Computed values

r²SCAN+SOC predicts that the (010) face of Nb3 Si8 W1 [Immm] (12.2 Å slab) has a work function φ of 4.33 eV. MACE-MPA-0 (machine-learned potential) predicts that Mo at the vanadium position in half-Heusler VCoSb (1 of 8 replaced) has a substitution energy E_sub of 0.89 eV. HSE06 hybrid DFT predicts that the (010) face of Ge3 Sn1 Te4 [Cm] (8.4 Å slab) has a valence band maximum below the vacuum level of 4.76 eV. DFT (PBE) gives the (110) face of β-HgS (12.5 Å slab) (remark: doubtful: it includes the strain energy of another functional's geometry) a surface energy per unit area of 0.16 J/m². DFT (PBEsol) predicts that In1 K1 Te2 [I4/mcm] has an atomic volume of 33.0 A^3/atom. In the lab, it shows a volume of 33.78 Å³/atom (296 K, diffraction). DFT (PBE) gives the (110) face of Nb1 Ru2 Ti1 [P4/mmm] (8.6 Å slab) (remark: doubtful: it includes the strain energy of another functional's geometry) a surface energy per unit area of 2.31 J/m². DFT (PBEsol) predicts that Hf1 Mo1 O8 Ti1 W1 [Pm] has a density of states N(E) averaged over approximately E_F ± 0.4 eV of 0.478 states/eV per atom and a near-E_F spin polarization of 16.88 %. HSE06@PBE gives the (11-20) surface of wurtzite GaAs [P63mc] (6.0 Å film) a valence band maximum below the vacuum level of 5.68 eV. Experiment gives GaAs (F-43m) an ionisation energy of 5.5 eV (photoemission threshold).